Computed values

Calculations on wurtzite MgSe (P63mc) (-3% biaxial strain in the (10-10) plane) with PBEsol+D3(BJ)+SOC (remark: without LO-TO splitting) yield a highest optical phonon frequency at Γ of 309 1/cm.
With r2SCAN, we obtain for TaVGa2 (Amm2) (+1.6% biaxial strain in the (001) plane, other dimensions held) (remark: without LO-TO splitting) a highest optical phonon frequency at Γ of 294 1/cm.
Calculations on cubic Sr6GeO8 (Fm-3m, No. 225) with LDA yield a computed minimum direct band gap of 1.745 eV.
Calculations on orthorhombic ordered Hf0.5Ti0.5Si (Pmn21, No. 31) with r2SCAN yield an atomic volume of 15.8 Å^3/atom.
Calculations on trigonal lithium iodide (P-3m1, No. 164) ([1-100] axis strained uniaxially by -0.5%) with rev-vdW-DF2 yield an atomic volume of 32.6 Å^3/atom. In the lab, unstrained LiI (Fm-3m) shows a volume of 27.00 Å³/atom (diffraction).
With PET-OMAD-S (machine-learned potential), we obtain for Ru5Ge2Si3 (P4/mmm) (remark: without LO-TO splitting) a highest optical phonon frequency at Γ of 435 1/cm.
Calculations on BeGa2SiN4 (I-42m) with sX-LDA yield a computed minimum direct band gap of 4.480 eV.
With PET-OMAD-S+D3(BJ) (machine-learned potential), we obtain for trigonal Mg6Se5O (P31m, No. 157) a shear modulus (VRH average) of 16.56 GPa, a Hill-averaged Young's modulus of 45.34 GPa, a highest zone-center phonon frequency of the computed cell of 494.6 1/cm, a Poisson's ratio (Voigt–Reuss–Hill average) of 0.369, a longitudinal sound speed in the polycrystalline material of 4.794 km s⁻¹ and a vt (polycrystal) of 2.185 km s⁻¹.